DFT results

Formula, Symmetry, System, Theory, Remark, Result, measured
wurtzite ZnS, P63mc, temperature: 300, HSE06, -, lattice thermal conductivity along c at 300 K by the Boltzmann equation in HSE06 36.97 W/(m K), ZnS (F-43m): thermal conductivity = 27 W/(m K) (300 K)
HfMo, Pm-3m, -, r2SCAN, -, bulk modulus 168 GPa, -
ordered Cs0.5Rb0.5Pb, I4_1/acd, -, an optimally tuned hybrid (PBE-based), -, tuned share of exact exchange at short range 23.8 %; spread of the Wannier function that it's tuned on 8.65 Å², -
O2Sr, I4/mmm, -, r²SCAN+rVV10, -, shear modulus 52 GPa; Young's modulus 130 GPa, -
SbTe4, R-3m, -, G₀W₀@r²SCAN, -, lifetime of electrons at 2 eV by G0W0 6.0 fs; inelastic mean free path of electrons at 2 eV by G0W0 5.0 nm; inelastic mean free path of electrons at 5 eV by G0W0 3.4 nm; lifetime of holes at 2 eV by G0W0 7.0 fs; inelastic mean free path of holes at 2 eV by G0W0 6.7 nm, -
GaGeHLa, P3m1, -, r2SCAN, -, density 6.47 g/cm³; energy above competing phases 61 meV/atom; cohesive energy 3.87 eV/atom; states at Fermi level 0.41 per eV per atom, -
(100) Ag2Au3 surface, P4/m, -, r2SCAN, -, work function 4.80 eV, -
Y2VO5, Pnma, temperature: 300, Boltzmann equation in r²SCAN, without scattering by spins, mean lattice thermal conductivity at 300 K by the Boltzmann equation in r2SCAN 8.01 W/(m K); lattice thermal conductivity in r2SCAN at 300 K in the worst direction 6.10 W/(m K); ratio of the best direction's lattice thermal conductivity to the worst's at 300 K by the Boltzmann equation in r2SCAN 1.82, -
MgCd2PI3, Pm, (001) surface, r²SCAN+rVV10, may be polar, surface energy 0.28 J/m², -
(230) Li3PSe4 surface, Pmn2_1, -, r²SCAN+rVV10, -, surface energy 0.33 J/m², -
CdPbS4Si, Pnma, -, r²SCAN+rVV10, -, net magnetic moment 0.00 μB per atom, -
InSb9Sn, R3m, -, r²SCAN+rVV10, -, width of the hyperbolic range of photon energy 0.00 eV; chroma C* 1; lightness L* 92; redness a* -1; yellowness b* -1; least plasma energy over polarisations 2.11 eV, -